DFT results

When a neutral indium-on-copper antisite defect (In_{Cu}) in delafossite InCuO2 (28-atom simulation cell, -2% equibiaxial strain parallel to (0001)) is calculated with PBE, the average nearest-neighbor outward relaxation at the defect site is 0.153 Å and the greatest distance moved by any host atom is 0.157 Å.
When a (11-20)-oriented surface of InAgNi (P3m1) (6.6 Å thick film) is calculated with LDA (remark: doubtful: it includes the strain energy of another functional's geometry), the surface energy per unit area is 1.4 J m⁻².
We ran PBE on a neutral Al vacancy in GaAlN2 (P3m1) (36-atom cell) and found that its computed largest Eg near the Fermi energy is 1.897 eV and its computed electronic gap between occupied and empty levels is 0.265 eV.
When a neutral Zn vacancy (site 4 of 7) in Zn7S4Se2Te (R3m) (42-atom cell) is calculated with r2SCAN, the average nearest-neighbor outward relaxation at the defect site is -0.234 Å and the greatest distance moved by any host atom is 0.263 Å.
We ran LDA on a (0 1 0)-oriented surface of TaZrN2 (C2/m) (6.1 Å thick film) and found that its workfunction is 3.5 eV.
We ran PBEsol on a neutral tin vacancy (V_{Sn}) in SnO2 (I4/m) (36-site supercell) and found that its average nearest-neighbor outward relaxation at the defect site is 0.084 Å and its greatest distance moved by any host atom is 0.188 Å.
When a (0 1 0)-oriented surface of Al3Ga2InN6 (Cm) (9.6 Å thick film) is calculated with PBEsol, the average distance from each atom to its closest neighbor is 1.879 Å, the slab thickness d between the centres of the outermost atoms is 8.442 Å and the shortest interatomic distance is 1.787 Å.
When an ultrathin sheet of NbSe2 (P63/mmc) (4L) is calculated with LDA (remark: doubtful), the workfunction is 5.8 eV.
We ran PBEsol on MnP-type NiGe and found that its DOS near EF (about ±0.2 eV) is 0.272 states/eV per atom.
When a sheet of Ni2SeTe (P4mm) (3 layers) is calculated with PBE+D3(BJ) (remark: doubtful), the workfunction is 4.9 eV.
As measured, WSSe (P3m1) has an optical gap of 1.9 eV (film, 1 layer, 0 K, photoluminescence). When As substituting for Se (site 2 of 4) in WSSe (P3m1) (1 in 12) is calculated with HSEsol, the computed largest Eg near the Fermi energy is 0.651 eV and the computed electronic gap between occupied and empty levels is 0.000 eV.
We ran r2SCAN on a neutral indium vacancy (V_{In}) (next to 4 Sb) in ordered In0.5Al0.5Sb0.5As0.5 (P3m1) (36-site supercell) and found that its computed electronic gap between occupied and empty levels is 0.000 eV.
When a (0 0 1)-oriented surface of Li2HOI (Pnma) (6.6 Å thick film) is calculated with HSE06, the conduction band minimum below the vacuum level is 1.8 eV.
When Cd2MgO3 (Cm) is calculated with r2SCAN, the volume is 15 Å³ per atom.
We ran PBEsol on a neutral germanium vacancy (V_{Ge}) in chalcopyrite ZnGeAs2 (32-site supercell) and found that its average nearest-neighbor outward relaxation at the defect site is -0.335 Å and its greatest distance moved by any host atom is 0.335 Å.
We ran PBE on a neutral Ni vacancy (site 2 of 2) in MgNi4S8 (R-3m) (26-atom cell) and found that its average nearest-neighbor outward relaxation at the defect site is 0.034 Å and its greatest distance moved by any host atom is 0.121 Å.